DFT results

Calculations on Mg<sub>3</sub>AgSn<sub>2</sub> (P4/mmm) with r2SCAN yield a second-order elastic constant C<sub>11</sub> of 67.8 GPa, a second-order elastic constant C<sub>12</sub> of 41.5 GPa, a second-order elastic constant C<sub>13</sub> of 55.3 GPa, a second-order elastic constant C<sub>33</sub> of 50.1 GPa, a second-order elastic constant C<sub>44</sub> of 14.5 GPa and a second-order elastic constant C<sub>66</sub> of 12.9 GPa.
With r²SCAN+rVV10, we obtain for KNb<sub>2</sub>Cl<sub>11</sub> (P-1) an electron band mass of 2.20 m_0.
Calculations on K<sub>3</sub>Sc<sub>3</sub>NpTe<sub>8</sub> (R-3m) with r²SCAN+rVV10 yield an electric field gradient V<sub>zz</sub> at K of -1.05 ×10²¹ V/m², an EFG asymmetry parameter η at the K site of 0.50, an absolute value of the nuclear quadrupole coupling constant of potassium of 1.53 MHz, a highest ν<sub>NQR</sub>(K) of 0.797 MHz, an electric field gradient V<sub>zz</sub> at Sc of -0.39 ×10²¹ V/m² and an EFG asymmetry parameter η at the Sc site of 0.05.
With r²SCAN+rVV10, we obtain for AgPb<sub>2</sub>Br<sub>5</sub> (C2/c) a shear modulus of 11.1 GPa, an elastic modulus of 30.1 GPa, a Poisson ratio (ν) of 0.36, a ρ<sub>calc</sub> of 6.62 g/cc, a bulk modulus of 34.7 GPa and an elastic anisotropy (universal index) of 0.56.
Calculations on Sc2TiAlC (P4/mmm) with r2SCAN yield a bulk modulus of 121 GPa.
As measured, MgFe2O4 (spinel, Fd-3m) has a saturation moment per atom of 0.157 μB (extrapolated to 0 K). With r²SCAN+U, we obtain for magnesium ferrite (Cmcm) a net magnetization of 0.00 Bohr magnetons per atom.
With r²SCAN+U+rVV10, we obtain for Cs<sub>3</sub>CoI<sub>5</sub> (Pnma) a conduction-band density-of-states effective mass of 13 m_0, a CB effective density of states at room temperature of 1.1e+21 cm⁻³, a separation between the lowest conduction band and the next one of the same spin of 0.00 eV, an effective mass of a hole (m*<sub>h</sub>) of 4.6 m_0, a hole DOS mass m<sub>dh</sub> of 3.9 m_0 and an effective density of states in the valence band at room temperature of 2e+20 cm⁻³.
Calculations on K<sub>2</sub>MnNb<sub>6</sub>Cl<sub>18</sub> (R-3) with r²SCAN+U shifted to the HSE06 gap yield an index of refraction at 589 nm for light polarized perpendicular to the c-axis of 1.95 and a refractive index for 589 nm light polarised parallel to the c-axis of 2.08.
Calculations on CuGa<sub>2</sub>(SeO<sub>3</sub>)<sub>4</sub> (P2<sub>1</sub>/c) with r²SCAN+U+rVV10 yield a Cu 3d PDOS per atom integrated over occupied states of 9.2, a barycentre of the filled part of the Cu 3d band referenced to the valence band edge E<sub>v</sub> of -3.09 eV, a Ga 4s PDOS per atom integrated over occupied states of 0.5, a barycentre of the filled part of the Ga 4s band referenced to the valence band edge E<sub>v</sub> of -6.75 eV, a Ga 4p PDOS per atom integrated over occupied states of 0.8 and a barycentre of the filled part of the Ga 4p band referenced to the valence band edge E<sub>v</sub> of -4.66 eV.
Calculations on La<sub>2</sub>Y<sub>2</sub>Rh<sub>3</sub> (I2<sub>1</sub>3) with r2SCAN yield a second-order elastic constant C<sub>11</sub> of 114 GPa, a second-order elastic constant C<sub>12</sub> of 43.0 GPa and a second-order elastic constant C<sub>44</sub> of 19.3 GPa.
Calculations on V<sub>2</sub>Au<sub>3</sub> (P4/nmm) with r2SCAN yield an average Bader charge of V of 1.10 e and an average Bader charge of Au of -0.73 e.
With r2SCAN, we obtain for VPd<sub>4</sub>Pt<sub>4</sub> (I4/mmm) a shear modulus of 73.6 GPa, an elastic modulus of 199 GPa, a Poisson ratio (ν) of 0.36, a ρ<sub>calc</sub> of 15.7 g/cc, a bulk modulus of 230 GPa and an elastic anisotropy (universal index) of 0.71.
Calculations on Ti<sub>4</sub>BN<sub>2</sub> (Cmcm) with r2SCAN yield a N(E<sub>F</sub>) of 0.36 per eV per atom.
With r²SCAN+U, we obtain for Cs<sub>2</sub>AgPuCl<sub>6</sub> (Fm-3m) an absolute value of the spin moment μ<sub>S</sub> at the Pu site (SOC included) of 4.54 μ_B and a total spin magnetic moment with spin-orbit coupling of 4.85 μB per formula unit.
With r2SCAN, we obtain for CaRu<sub>2</sub>Sb<sub>2</sub> (I4/mmm) an absorptive part ε<sub>2</sub> of the interband dielectric function averaged from 800 to 2500 nm of 15.
Calculations on C<sub>13</sub>H<sub>14</sub>O<sub>3</sub>S<sub>2</sub> (P2<sub>1</sub>) with r²SCAN+rVV10 yield a mean atomic volume of 10.0 Å^3/atom.
Calculations on SrCuSbOSe<sub>2</sub> (P2<sub>1</sub>/m) with r2SCAN yield a mean atomic volume of 21.2 Å^3/atom.
With r²SCAN+U+rVV10 shifted to the HSE06 gap, we obtain for Na<sub>2</sub>SrMnBr<sub>8</sub> (P2/m) a b-axis refractive index at 589 nm of 1.40, a n(589 nm) at 40° from the a axis of 1.61 and a n at 589 nm along the indicatrix axis 22° from the crystallographic c axis of 2.08.
Calculations on ScGa<sub>2</sub>AlS<sub>6</sub> (C2/c) with r2SCAN yield a bulk modulus divided by modulus of rigidity of 1.98, a speed of sound (longitudinal) of 6.29 km s⁻¹, a transverse wave speed c<sub>T</sub> of 3.46 km s⁻¹, a Debye sound velocity v<sub>D</sub> of 3.85 km s⁻¹, a Θ<sub>D</sub> of 422 K and a minimum lattice thermal conductivity κ<sub>min</sub> of 1.0 W/m-K.
Calculations on Rb<sub>4</sub>RuO<sub>4</sub> (C2/m) with r2SCAN yield a distance to the convex hull of 0.0 meV per atom, a cohesion energy of 3.65 eV/atom and a ρ<sub>calc</sub> of 4.40 g/cc.
With HSE06, we obtain for BaCrOsO<sub>6</sub> (P312) a calculated energy band gap of 1.02 eV.
With r²SCAN+U, we obtain for CaMg14MnO16 (Pmmm) a mean atomic volume of 9.8 Å^3/atom.
In the lab, CaB6 (Pm-3m) shows a volume of 10.21 Å³/atom (diffraction). Calculations on calcium boride (Pm-3m) with r2SCAN yield a mean atomic volume of 10.1 Å^3/atom.
Calculations on Zr6AgAu (I4/mmm) with r2SCAN yield a calculated SOC-corrected band gap of 0.00 eV.
Calculations on ordered Cs<sub>0.5</sub>K<sub>0.5</sub>TiBr<sub>4</sub> (P-1) with HSE06 yield a calculated minimum direct band gap of 2.42 eV.
With r2SCAN, we obtain for WCr<sub>2</sub>Al (Imm2) a N(E<sub>F</sub>) including spin-orbit coupling of 0.03 per eV per atom and a spin-orbit-corrected cohesive energy E<sub>coh</sub> of 4.55 eV/atom.
With r2SCAN, we obtain for Mo<sub>2</sub>SbS<sub>2</sub> (P2<sub>1</sub>/m) an imaginary part of the dielectric constant due to interband transitions at 0.5 eV of 9.5, an imaginary part of the dielectric constant due to interband transitions at 0.75 eV of 11, an imaginary part of the dielectric constant due to interband transitions at 1 eV of 9.1, an imaginary part of the dielectric constant due to interband transitions at 1.25 eV of 9.8, an imaginary part of the dielectric constant due to interband transitions at 1.5 eV of 7.7 and an imaginary part of the dielectric constant due to interband transitions at 2 eV of 9.5.
With r2SCAN, we obtain for Ni<sub>6</sub>Zn<sub>5</sub>Ga (P2/m) a bulk modulus of 172 GPa.
With r2SCAN, we obtain for Mg<sub>4</sub>AgZn<sub>2</sub> (R-3m) a Re ε<sub>r</sub> at 633 nm wavelength of -16 and a dielectric loss factor ε″ at 633 nm wavelength of 29.
Calculations on Pd<sub>15</sub>GaBi<sub>4</sub> (P4/mmm) with r2SCAN yield an average Bader charge of Pd of -0.22 e, an average Bader charge of Ga of 0.65 e and an average Bader charge of Bi of 0.67 e.
With r2SCAN, we obtain for Pb4MgTiNb2O12 (Pmm2) an absolute value of the nuclear quadrupole coupling constant of titanium of 15.5 MHz and a highest ν<sub>NQR</sub>(Ti) of 3.25 MHz.
Calculations on orthorhombic Sr2ZrGeS5 (#36) with r2SCAN yield a Zr 4d PDOS per atom integrated over occupied states of 2.6, a Ge 4s PDOS per atom integrated over occupied states of 1.9, a barycentre of the filled part of the Ge 4s band referenced to the valence band edge E<sub>v</sub> of -6.82 eV, a Ge 4p PDOS per atom integrated over occupied states of 1.8, a S 3p PDOS per atom integrated over occupied states of 4.9 and a barycentre of the filled part of the S 3p band referenced to the valence band edge E<sub>v</sub> of -3.18 eV.